Q: What does r2SCAN give for trigonal Ag2La6SiGeS14 [P3]?
A: The atomic volume is 23.2 Å³ per atom.

Task: estimate the PBE result for Ni2GaSb [Pmn21].
Answer: atomic volume 15.8 Å³ per atom

Task: estimate the PET-OMat-S (machine-learned potential) result for FePdSi2 [P21].
Answer: atomic volume 12.5 Å³ per atom

Q: What does CHGNet 0.3.0 (machine-learned potential) give for cubic GaAl3P4 [P-43m]?
A: The atomic volume is 20.9 Å³ per atom.

Q: What does r2SCAN give for rhombohedral ScInO3 [R3c]?
A: The atomic volume is 12.2 Å³ per atom.

Task: estimate the PET-MAD-S 1.6 (machine-learned potential) result for tetragonal TiZrO4 [I-4m2].
Answer: atomic volume 12.9 Å³ per atom

Q: What does SevenNet-0+D3(BJ) (machine-learned potential) give for orthorhombic GaSc2N3 [Immm]?
A: The atomic volume is 10.7 Å³ per atom.

Task: estimate the LDA result for ferroelectric NbLiO3 [R3c].
Answer: atomic volume 10.2 Å³ per atom
Measurements on it find a volume of 10.63 Å³/atom (293 K, diffraction).

Q: What does rev-vdW-DF2 give for monoclinic PtNiO4 [P2/m]?
A: The atomic volume is 10.9 Å³ per atom.

Task: estimate the LDA result for trigonal ZnPtSi2 [P-3m1].
Answer: atomic volume 16.0 Å³ per atom

Q: What does PBE+D3(BJ) give for trigonal TiZrHf2Cl12 [P-31m]?
A: The atomic volume is 25.5 Å³ per atom.

Task: estimate the PBE result for orthorhombic Pd2GeSi [Pmn2_1].
Answer: atomic volume 15.8 Å³ per atom

Q: What does r2SCAN give for hexagonal Sn3La5Cl [P6_3/mcm]?
A: The atomic volume is 31.2 Å³ per atom.
In the lab, Sn3La5Cl (P63/mcm) shows a volume of 30.57 Å³/atom (diffraction).

Q: What does PET-OMat-S (machine-learned potential) give for wurtzite ZnSe?
A: The atomic volume is 23.6 Å³ per atom.
In experiments on ZnSe (P63mc), the volume is 22.39 Å³/atom (diffraction).

Task: estimate the SevenNet-l3i5 (machine-learned potential) result for HfZrN2 [P-6m2].
Answer: atomic volume 12.0 Å³ per atom

Task: estimate the PET-OMat-S (machine-learned potential) result for β-AlLi.
Answer: atomic volume 15.9 Å³ per atom

Task: estimate the MACE-MPA-0 (machine-learned potential) result for orthorhombic CdSn3SeTe3 [Pmmm].
Answer: atomic volume 30.5 Å³ per atom

Q: What does LDA give for trigonal WRb2Cs2SeO6 [P3]?
A: The atomic volume is 22.5 Å³ per atom.

Task: estimate the LDA result for monoclinic PbBaN2C2S2Cl2 [Pm].
Answer: atomic volume 20.3 Å³ per atom

Q: What does PBE give for La2O2Te [I4/mmm]?
A: The atomic volume is 22.7 Å³ per atom.
Measurements on it find a volume of 22.26 Å³/atom (diffraction).

Q: What does PBEsol give for monoclinic Li2H2SO5 [P2_1]?
A: The atomic volume is 10.2 Å³ per atom.
Experimentally, it has a volume of 10.33 Å³/atom (diffraction).

Q: What does PBEsol give for YLaGe2O7 [C2]?
A: The atomic volume is 14.7 Å³ per atom.

Task: estimate the rigid-ion Morse (force field) result for monoclinic ZnSiO3 [C2/m] (remark: doubtful: it relaxed to a cell whose proportions differ from the given one's by over 8%).
Answer: atomic volume 10.8 Å³ per atom
As measured, ZnSiO3 (C2/c) has a volume of 11.05 Å³/atom (diffraction).

Q: What does r2SCAN give for orthorhombic InAlSc2N4 [Pmmm]?
A: The atomic volume is 11.0 Å³ per atom.

Task: estimate the PBE result for trigonal VSi3C4 [P3m1].
Answer: atomic volume 10.8 Å³ per atom

Q: What does MACE-MPA-0 (machine-learned potential) give for dhcp Al?
A: The atomic volume is 16.5 Å³ per atom.
Measurements on Al (Fm-3m) find a volume of 16.41 Å³/atom (diffraction).

Q: What does PET-MAD-S 1.6 (machine-learned potential) give for rhombohedral CuAu6 [R-3m]?
A: The atomic volume is 17.0 Å³ per atom.

Q: What does SevenNet-l3i5 (machine-learned potential) give for Zn4Se3O [Amm2]?
A: The atomic volume is 21.3 Å³ per atom.

Task: estimate the LDA result for ZnNi2O4 [Fd-3m].
Answer: atomic volume 9.4 Å³ per atom

Task: estimate the GFN1-xTB (tight binding) result for InGaN2 [Pmn21].
Answer: atomic volume 14.9 Å³ per atom

Task: estimate the MACE-MPA-0 (machine-learned potential) result for orthorhombic SiGeO4 [C222_1].
Answer: atomic volume 15.7 Å³ per atom

Q: What does PBEsol give for cubic Pt [Fm-3m]?
A: The atomic volume is 15.0 Å³ per atom.
Measurements on it find a volume of 15.09 Å³/atom (diffraction).